Calculated properties

Q: What does DFT (r2SCAN) give for tetragonal intermetallic YRh$_{2}$Zn$_{4}$ [P4$_{2}$/mnm, No. 136]?
A: The lattice parameter along the a axis is 7.406 Å, the unit-cell parameter c is 4.133 Å, the D$_{calc}$ is 8.148 g/cc, the avg. NN distance r$_{NN}$ is 2.592 Å and the shortest interatomic distance d$_{min}$ is 2.534 Å.

Task: estimate the DFT (PBEsol) result for the (101) surface of tetragonal intermetallic FeRh$_{5}$Ga$_{4}$ [P4/mmm, No. 123] (11.7 Å thick film).
Answer: DOS near E$_{F}$ (about ±0.2 eV) 0.467 states/eV per atom, spin polarization P close to the Fermi level -23.65 % and largest single-site spin moment (m$_{max}$) 3.210 Bohr magnetons

Q: What does HLE17 give for a 2D sheet of monoclinic CoCl$_{3}$ (cobalt(III) chloride) [C2/m, No. 12] (layer count 1)?
A: The E$_{vac}$ − E$_{CBM}$ is 7.3 eV.

Q: What does DFT (PBEsol) give for Fe5Co3Pt8 [Pm]?
A: The lattice parameter along the a axis is 5.363 Å, the b lattice parameter is 3.696 Å and the unit-cell parameter c is 11.04 Å.

Task: estimate the DFT (PBEsol) result for the (100) surface of tetragonal BaRh$_{2}$GeP [I4mm, No. 107] (8.0 Å thick film).
Answer: DOS near E$_{F}$ (about ±0.2 eV) 0.520 states/eV per atom

Q: What does MACE-MPA-0 (machine-learned potential) give for L12 Pd$_{3}$Ag?
A: The V/N is 16 Å³/atom.

Experiment gives NbB (Cmcm) a band gap of 0 eV (a metal, no gap).
Task: estimate the r2SCAN+D3(BJ) result for tetragonal NbB (niobium monoboride) [I4$_{1}$/amd, No. 141].
Answer: calculated electronic band gap 0.0 eV

Q: What does HSE06+D3 give for a 2D sheet of trigonal ScAgP$_{2}$Se$_{6}$ [P-31c, No. 163] (2 layers thick)?
A: The avg. NN distance r$_{NN}$ is 2.308 Å, the thickness between the outermost atoms is 10.40 Å and the average layer-to-layer distance is 6.888 Å.

Task: estimate the hybrid DFT (HSE06) result for the (110) surface of Nb2WMo [P4/mmm] (6.8 Å film).
Answer: calculated electronic band gap 0.0 eV

Task: estimate the BLYP result for a neutral nitrogen interstitial in orthorhombic vanadium chromium aluminum boride VCr$_{2}$AlB$_{4}$ [Pmmm, No. 47] (32-atom supercell, elemental reference states) (remark: doubtful: it includes the strain energy of another functional's geometry).
Answer: formation energy E$_{f}$ 1.0 eV

Q: What does hybrid DFT (HSE06) give for a tellurium dopant on a selenium site (4-fold site) in tetragonal rhodium indium selenide Rh$_{4}$InSe$_{8}$ [I-4m2, No. 119] (substitution level 1/16)?
A: The DOS near E$_{F}$ (about ±0.4 eV) is 0.337 states/eV per atom.

Q: What does DFT (r2SCAN) give for a lead dopant on an indium site (site 3 of 3) in orthorhombic In$_{3}$N$_{2}$P [Cmc2$_{1}$, No. 36] (substitution level 1/12)?
A: The DOS near E$_{F}$ (about ±0.4 eV) is 0.108 states/eV per atom.

Task: estimate the DFT (r2SCAN) result for the (100) surface of monoclinic intermetallic Nb$_{4}$Ru [C2/m, No. 12] (12.9 Å thick film).
Answer: calculated electronic band gap 0.0 eV

Task: estimate the DFT (r2SCAN) result for the (110) surface of orthorhombic zirconium platinum nitride Zr$_{3}$PtN [Cmcm, No. 63] (12.8 Å thick film).
Answer: avg. NN distance r$_{NN}$ 2.327 Å, distance between the top and bottom atomic planes of the slab 11.75 Å and shortest interatomic distance d$_{min}$ 2.070 Å

Task: estimate the r2SCAN+rVV10 result for hexagonal intermetallic Mo$_{3}$Ru$_{2}$Ni [P-6m2, No. 187].
Answer: V/N 14 Å³/atom

Task: estimate the PET-OMAD-S (machine-learned potential) result for Ta2WAu [Ama2].
Answer: arithmetic mean of the Voigt and Reuss shear moduli 58.59 GPa, polycrystalline Young's modulus (Hill) 161.4 GPa, max. Γ phonon freq. (computed cell) 238.8 cm-1, mixing energy relative to W$_{3}$Au and Ta$_{3}$Au in the Pm-3n structure -5.910 meV/atom, polycrystalline Poisson's ratio ν (Hill average) 0.377 and longitudinal acoustic velocity (polycrystalline average) 4.025 km/s

Task: estimate the DFT (r2SCAN) result for a neutral missing molybdenum atom (15-fold site) in monoclinic molybdenum nickel silicide Mo$_{9}$NiSi$_{6}$ [C2, No. 5] (32-atom supercell, elemental reference states).
Answer: formation energy E$_{f}$ 2.0 eV

Q: What does r2SCAN+rVV10 give for a 2D sheet of monoclinic ReOF$_{2}$ [C2/m, No. 12] (2 layers thick)?
A: The avg. NN distance r$_{NN}$ is 1.879 Å, the thickness between the outermost atoms is 9.965 Å and the average layer-to-layer distance is 5.408 Å.

Task: estimate the SOGGA result for a neutral P-on-Co antisite in RhCoP [P4/nmm] (24-atom cell, from the pure elements) (remark: doubtful: it includes the strain energy of another functional's geometry).
Answer: formation energy E$_{f}$ 2.3 eV

Q: What does MACE-MPA-0 (machine-learned potential) give for W2NiB2 [Immm]?
A: The formation energy from the elements is -0.4 eV per atom.

Q: What does r2SCAN+rVV10 give for the (110) surface of tetragonal intermetallic WMo$_{2}$Cr [P4mm, No. 99] (6.5 Å thick film)?
A: The work function Φ is 4.9 eV.

Task: estimate the PET-OMat-S (machine-learned potential) result for a manganese dopant on a ruthenium site in tetragonal intermetallic Ta$_{2}$W$_{2}$Ru [I4/mmm, No. 139] (substitution level 1/5).
Answer: substitutional energy 0.3 eV

Experimentally, Fe (δ, Im-3m) has a mean surface energy of 2.08 J/m² (at the melting point).
Task: estimate the MEAM (force field) result for the (110) surface of alpha-iron (11.8 Å thick film).
Answer: surface energy σ 2.3 J m⁻²

Task: estimate the SCAN+rVV10 result for a (111)-oriented Rb2PdI6 surface [Fm-3m] (12.8 Å film).
Answer: E$_{vac}$ − E$_{VBM}$ 5.7 eV

Q: What does DFT (PBEsol) give for tetragonal SrPdCuAsSb [P4/nmm, No. 129]?
A: The calculated electronic band gap is 0.0 eV.

Q: What does DFT (r2SCAN) give for hexagonal zirconium zinc gallium carbide Zr$_{4}$ZnGaC$_{2}$ [P-6m2, No. 187]?
A: The V/N is 17 Å³/atom.

Q: What does DFT (r2SCAN) give for Vac(Ti)^× (site 6 of 7) in Ti7MoCN3 [Cm] (36-atom cell, from the pure elements)?
A: The formation energy E$_{f}$ is 4.2 eV.

Q: What does r2SCAN+rVV10 give for the (010) surface of monoclinic Ti$_{5}$V$_{3}$C$_{2}$N$_{2}$ [Cm, No. 8] (3.4 Å thick film) (remark: doubtful: the cells may be in different spin or electronic states, so their differences needn't come from the stated change)?
A: The surface energy σ is 2.8 J m⁻².

Q: What does EAM (force field) give for the (10-11) surface of rhombohedral TiAl (titanium aluminide) [R-3m, No. 166] (10.0 Å thick film)?
A: The surface energy σ is 1.2 J m⁻².

In the lab, CuGaSe2 (I-42d) shows a = 5.596, c = 11.004 Å (chalcopyrite).
Q: What does DFT (r2SCAN) give for chalcopyrite copper gallium diselenide?
A: The lattice parameter along the a axis is 5.610 Å and the unit-cell parameter c is 11.10 Å.

Task: estimate the DFT (PBEsol) result for C substituting for N (site 7 of 8) in Ti5Cr3N8 [P4mm] (6.25% C).
Answer: DOS near E$_{F}$ (about ±0.4 eV) 0.510 states/eV per atom, spin polarization P close to the Fermi level 14.96 %, total spin moment per cell 11.94 Bohr magnetons and largest single-site spin moment (m$_{max}$) 1.971 Bohr magnetons

Q: What does OFR2 give for a (001) surface slab of intermetallic Ni$_{4}$Au$_{2}$Sn$_{7}$ (approximately 8 Å thick, indexed in the ordered unit cell, with Si on the outermost Sn sites)?
A: The calculated electronic band gap is 0.0 eV.